Calculated properties

## Al₅P₄As (I-4m2, no. 119), at 3 GPa
PET-OMat-S (machine-learned potential) results
average lattice thermal conductivity at room temperature: 42.45 W/m·K
κL (⊥ c, 300 K): 50.00 W/m·K
lattice thermal conductivity (κxx + κyy + κzz)/3 at room temperature with one isotope per element: 42.45 W/m·K

## Pt₃VSe₂Te₆ (P3m1, no. 156)
rVV10 results
formation energy from the elements: -0.07 eV/atom

## YMoO₃ (Pnma, no. 62), +2.4% uniaxial strain along [001], other dimensions held
DFT (PBEsol) results
remark: not the ground state
average DOS within approximately ±0.4 eV of the Fermi level: 0.512 states/eV per atom
degree of spin polarisation around EF: 26.52 %
maximum spin magnetic moment on a single atom: 0.477 μB

## FeGa (Pm-3m, no. 221)
rSCAN results
formation energy from the elements: 0.08 eV/atom

## Al₃BN₂As₂ (Cm, no. 8)
r2SCAN meta-GGA results
calculated direct band gap: 0.296 eV

## ZnTl₂Se₄ (I-4, no. 82)
DFT (PBEsol) results
isotropic shear modulus μ (Hill approximation): 16.18 GPa
VRH-averaged elastic modulus E: 41.26 GPa
elastic stiffness constant C11: 43.78 GPa
elastic stiffness constant C12: 27.04 GPa
elastic stiffness constant C13: 22.69 GPa

## Mg₂WPt₃ (P4/mmm, no. 123)
MACE-MPA-0 (machine-learned potential) results
isotropic shear modulus μ (Hill approximation): 82.58 GPa
VRH-averaged elastic modulus E: 212.7 GPa
elastic stiffness constant C11: 300.3 GPa
elastic stiffness constant C12: 102.2 GPa
elastic stiffness constant C13: 127.3 GPa
elastic stiffness constant C33: 206.7 GPa

## Zr₂PdAl₃ (R-3m, no. 166), +3% uniaxial strain along [1-100]
DFT (PBEsol) results
frequency of the lowest Γ-point optical mode (negative values denote imaginary frequencies): 108.1 1/cm

## BaIn2 (Fd-3m)
MS-PBEl results
average DOS within approximately ±0.2 eV of the Fermi level: 0.606 states/eV per atom

## CaAsPN₄ (Cc, no. 9)
r2SCAN meta-GGA results
average distance between P and its 4 nearest neighbours: 1.650 Å
average distance between As and its 4 nearest neighbours: 1.783 Å

## Pb₃CdTe₄ (Pmmm, no. 47), +2% biaxial strain in the (001) plane
r2SCAN meta-GGA results
energy relative to the unstrained structure: 6.771 meV/atom
avg. in-plane stress (+ = tension): 1.583 GPa

## BaCaSeS (P1)
r2SCAN-L results
formation energy from the elements: -2.26 eV/atom

## Ti₆W₃Ni₂Pd (Immm, no. 71)
HSE06 hybrid DFT results
formation energy from the elements: -0.16 eV/atom

## Cu₃SbS₄ (P-43m, no. 215)
DFT (PBEsol) results
atomic volume: 19.0 Å³ per atom
lab value: Cu3SbS4 (I-42m): volume = 19.49 Å³/atom (diffraction)

## AuNi (Pm-3m)
PET-OMat-S (machine-learned potential) results
remark: without LO-TO splitting
highest phonon wavenumber at q = 0 (without LO–TO splitting): 196 1/cm

## CsAgMgTe2 (I-4m2)
DFT (PBEsol) results
εs: 10.7